1. L12 LaSn3 (Pm-3m): r²SCAN volume 27.7 Å³/atom; vs measured: volume = 27.17 Å³/atom (diffraction)